crystal  symmetry  case  expt.  functional  cell volume per atom [Å³/atom]
Mg2NiH4  Cmmm  -  Mg2NiH4 (C2/m): volume = 9.81 Å³/atom (diffraction)  GGA-PBEsol  9.0
PbZr2SiO8  I-4m2  +1.6% axial strain in the [001] direction  -  GGA-PBEsol  12.5
MnSe2  Pa-3  -  -  MACE-MPA-0 (machine-learned potential)  18.9
FeCo  Cmmm  +0.75% axial strain in the [001] direction  unstrained FeCo (Pm-3m): volume = 11.66 Å³/atom (diffraction)  MEAM (force field)  11.4
Ba3RhTaO7  I4mm  -  -  optB88-vdW  15.2
TiNb  Pm-3m  -  -  BLYP  18.1
Hf3ZrN2  Amm2  -  -  TPSS  15.5
In4As3Sb  Cm  +1.6% uniaxial strain along [100]  -  PET-OMAD-S+D3(BJ) (machine-learned potential)  29.0